Calculated properties

According to GGA-PBEsol, VRh in P2/m has a volume per atom of 13.2 Å3/atom. In the lab, VRh (P4/mmm) shows a volume of 13.58 Å³/atom (diffraction). At the r²SCAN level, Zr4AuCu in Cmmm shows a volume per atom of 20.3 Å3/atom. According to GGA-PBEsol, LaRu2SiAs in I4mm (+1% (001) biaxial strain) has a volume per atom of 17.9 Å3/atom. At the r²SCAN level, ordered MgHf0.5Ti0.5Ag4 in Immm shows a volume per atom of 17.5 Å3/atom. According to GGA-PBEsol, ordered FrMnBr0.5Cl2.5 in Amm2 (remark: not the ground state) has a volume per atom of 29.2 Å3/atom. According to PET-OMat-S (machine-learned potential), SrPdRhGe2 in I-4m2 has a volume per atom of 19.9 Å3/atom. According to PET-OMat-S (machine-learned potential), Lu2O2Te in P-3m1 (+1% (10-10) biaxial strain) has a volume per atom of 18.1 Å3/atom. According to HSE06, Nb2BP in P63/mmc has a volume per atom of 13.9 Å3/atom. According to SOGGA11, NaNbSe3 in R-3 has a volume per atom of 28.7 Å3/atom. At the GGA-PBEsol level, NbRhAu in I4mm shows a volume per atom of 16.1 Å3/atom. At the PET-OMAD-S (machine-learned potential) level, trinickel carbide (Ni3C) in R-3c shows a volume per atom of 9.5 Å3/atom. At the PET-OMat-S (machine-learned potential) level, β-gallia (15 GPa) shows a volume per atom of 10.1 Å3/atom. In experiments on Ga2O3 (C2/m) at ambient pressure, the volume is 10.44 Å³/atom (273 K, diffraction).